Computed values

Mg2 O4 Sn1 Zn1 in Cmmm, orthorhombic by DFT-r2SCAN → average nearest-neighbor distance around Sn (CN = 6) 2.386 angstrom
C15 KBi<sub>2</sub>, neutral potassium-site vacancy, 24-atom simulation cell by DFT-r2SCAN → mean outward relaxation of the nearest neighbours around the defect -0.024 angstrom, largest displacement magnitude among host-lattice atoms 0.230 angstrom
Hf2TiC3 in P-3m1, (10-10) surface, 8.3 Å film by PET-OMat-S (machine-learned potential) → surface energy γ 3.45 J/m2
NiAs-type PtBi by DFT-PBE → density of states within about 0.4 eV of the Fermi energy 0.499 states/eV per atom
In1 N3 Sc1 Y1 in P3m1, trigonal, (11-20) surface, film 10.1 angstroms in thickness by DFT-PBE → surface energy γ 1.84 J/m2
Cd1 Hg1 Se4 Zn2 in Pm, monoclinic by Stillinger-Weber (force field) → polycrystalline shear modulus in the Voigt-Reuss-Hill approximation 26.20 GPa, Young's modulus E in the Hill approximation 68.58 GPa, maximum zone-centre phonon frequency ω<sub>max</sub> of the modelled cell 317.4 1/cm
Al4 Sr1 in I4/mmm, tetragonal by AM05 → density of states within about 0.4 eV of the Fermi energy 0.303 states/eV per atom
B2 Co1 Fe1 in I-4m2, tetragonal, cobalt-site copper, Cu doping level: 25% by PW91 → density of states within about 0.4 eV of the Fermi energy 0.552 states/eV per atom, spin polarisation in the vicinity of the Fermi level -36.07 %, total magnetization of the cell 4.334 μB, maximum spin magnetic moment on a single atom 1.148 μB
rock-salt PbSe, (001) surface, film 15.3 angstroms in thickness by SevenNet-0 (machine-learned potential) → surface energy γ 0.16 J/m2
Co1 Rh1 in R-3m, rhombohedral, cobalt-site nickel, 1 out of 16 by DFT-PBEsol → lattice constant a 2.603 angstrom, length of lattice vector c 12.49 angstrom, average nearest-neighbor distance at the 12-coordinate dopant site 2.589 angstrom, ΔV/V (per-atom volumes) -0.008 %
Ba2 Co1 Mn1 O6 in P-3m1, trigonal by DFT-r2SCAN → atomic volume 13.4 Å³ per atom
polar orthorhombic HfO<sub>2</sub> in Pca2<sub>1</sub>, orthorhombic, neutral lithium in an interstitial position, hafnium-rich, 24 atoms/cell by PET-MAD-S 1.6 (machine-learned potential) → energy of formation 0.57 eV
ScAlO3 in Cm by MACE-MPA-0 (machine-learned potential) → atomic volume 10.8 Å³ per atom; vs experiment: ScAlO3 (Pnma): volume 9.30 Å³/atom (diffraction)
Mn1 O3 V1 in R3c, rhombohedral by LAK → maximum spin magnetic moment on a single atom 4.165 μB
cubic SrTiO<sub>3</sub> in Pm-3m, cubic, strontium-site magnesium, 1 out of 7 by DFT-PBEsol → substitutional energy 3.33 eV
BiSb3STe5 in Cm, sheet, 2 layers by PBE+D3(BJ) → cleavage energy E<sub>cl</sub> 0.59 J/m2